V3PtN (space group C2/m) / DFT (PBEsol) / volume 11.7 Å³ per atom
KRhSe2 (space group C2/m) / r2SCAN meta-GGA / volume 23.1 Å³ per atom
alpha-germanium(II) selenide / r²SCAN+rVV10 / volume 23.7 Å³ per atom; vs expt.: volume 22.57 Å³/atom (diffraction)
NbRu₅ (space group Cmmm, orthorhombic) / r2SCAN meta-GGA / volume 14.3 Å³ per atom
ordered Sr₀.₅Ca₀.₅CuCl₄ (space group I422, tetragonal) / DFT (PBEsol) / volume 23.1 Å³ per atom
ordered Zr₆IrTe₀.₅Se₁.₅ (space group P-6, hexagonal) / r2SCAN meta-GGA / volume 20.5 Å³ per atom
IrZn₈ (space group I4/mmm, tetragonal) / r2SCAN meta-GGA / volume 13.8 Å³ per atom
Fe₆Al₂B (space group P-62m, hexagonal) / DFT (PBEsol) / volume 10.9 Å³ per atom